First-principles data

According to optB86b-vdW, cubic rubidium hexaiodotellurate has a volume of 43 Å³/atom.

According to HSEsol, rock-salt CaSe in Fm-3m has an E_form of -2.2 eV per atom. When it is measured, the formation enthalpy is -368.2 kJ/mol, or -1.908 eV/atom (B1, 298.15 K).

According to revPBE, Ag5IO6 in R-3c has a volume of 15 Å³/atom. As measured, it has a volume of 13.63 Å³/atom (diffraction).

According to B3LYP, tungsten tetraboride (WB4) in P6_3/mmc, no. 194 has an isotropic shear modulus of 202 GPa, an effective isotropic Young modulus Y of 493 GPa, an isotropic Poisson's ratio of 0.220, a c11 of 551 GPa, a c12 of 114 GPa and a c13 of 100 GPa.

At the r²SCAN+D3 level, dolomite (calcium magnesium carbonate) shows a c33 of 119 GPa, a c44 of 43.8 GPa and a c66 of 72.1 GPa. In the lab, CaMg(CO3)2 (R-3) shows a C33 of 112.8 GPa (ultrasonic) and a C44 of 40.5 GPa (Brillouin scattering).

According to evGW0, TlTaS3 in Pnma, no. 62 (r2SCAN-optimized structure) has a theoretical band gap E_g of 1.4 eV. Experimentally, it has a band gap of 0.78 eV (chain structure of edge-sharing double octahedra, powder, optical measurement).

At the r²SCAN+rVV10 level, zircon-type terbium vanadate shows a c33 of 334 GPa, a c44 of 49.0 GPa and a c66 of 15.7 GPa. In experiments on it, the C66 is 13.1 GPa.

According to PBEsol, pyrite-type ruthenium disulphide has a cell parameter a of 5.580 Å. Measurements on it find a = 5.6 Å (pyrite, 298 K, X-ray diffraction).

At the r²SCAN0 level, rock-salt rubidium hydride in Fm-3m, no. 225 shows a theoretical lowest direct bandgap of 4.83 eV. When it is measured, the optical gap is 4.91 eV (at an unstated temperature, by optical transmission).

According to vdW-DF-cx, cubic double perovskite barium magnesium tungstate has an E_form of -2.9 eV per atom.

At the HSE06 level, CsCl-type rhodium aluminide shows an E_form of -1.4 eV per atom. As measured, it has a formation enthalpy of -212.7 kJ/mol (powder, direct synthesis calorimetry).

At the BLYP level, yttrium disilicide (YSi2) in P6/mmm, no. 191 shows an E_form of -0.3 eV per atom.

At the r2SCAN level, ilmenite-type magnesium metasilicate shows a K_0 of 212 GPa. In experiments on it, the bulk modulus is 212 GPa (ilmenite structure, 298 K, adiabatic).

According to QSGW, antifluorite dipotassium sulfide (r2SCAN+rVV10 optimized structure) has a theoretical band gap E_g of 5.4 eV.

According to PBE+D3, Ba6Ge25 in P4_132, no. 213 has a longitudinal sound speed of 3.63 km s⁻¹, a shear sound velocity of 2.05 km s⁻¹ and a Debye temperature of 233 K. In experiments on it, the Debye temperature is 310 K (type-IX clathrate, calorimetric, heat capacity).

According to r²SCANh, manganese(II) tungstate (MnWO4) in P2/c, no. 13 has an isotropic shear modulus of 55.2 GPa, an effective isotropic Young modulus Y of 147 GPa, an isotropic Poisson's ratio of 0.329, a c11 of 213 GPa, a c12 of 98.7 GPa and a c13 of 113 GPa.

According to r²SCAN with spin-orbit coupling, by independent particles and with the shift to HSE06's gap, where absorption reaches 1 per μm, NaCl-type rubidium iodide (r2SCAN+rVV10 optimized structure) has a theoretical optical band gap of 4.64 eV. When it is measured, the band gap is 6.0 eV (rocksalt, 80 K, direct, Γ15(3/2)-Γ1 interband threshold, optical absorption).

At the rVV10 level, cubic BAs in F-43m shows an E_form of 0.0 eV per atom.

According to revPBE, CrC6O6 in Pnma (remark: it relaxed far from the starting structure) has a volume of 26 Å³/atom. Measurements on it find a volume of 15.90 Å³/atom (diffraction).

At the MS2 level, cobalt phosphorus trisulfide (CoPS3) in C2/m, no. 12 shows an E_form of -0.4 eV per atom.

At the r²SCAN+rVV10 level, lanthanum copper oxyselenide (LaCuOSe) in P4/nmm, no. 129 shows a volume of 18 Å³/atom. Experiment gives it a volume of 18.19 Å³/atom (diffraction).

According to LDA, Yb2Ni12P7 in P-6, no. 174 has a Ni spin magnetic moment m_s of 0.00 Bohr magnetons.

At the vdW-DF2 level, Cr2GaC in P63/mmc shows a K_0 of 127 GPa. Experiment gives it a bulk modulus of 188 GPa (MAX phase).

According to rVV10, TlPbI3 in Cmcm has a cell parameter a of 4.668 Å, a cell length b of 15.039 Å and a c lattice constant of 11.955 Å. As measured, it has a = 4.622, b = 14.871, c = 11.814 Å (295 K, powder X-ray diffraction, on the paper's own axes).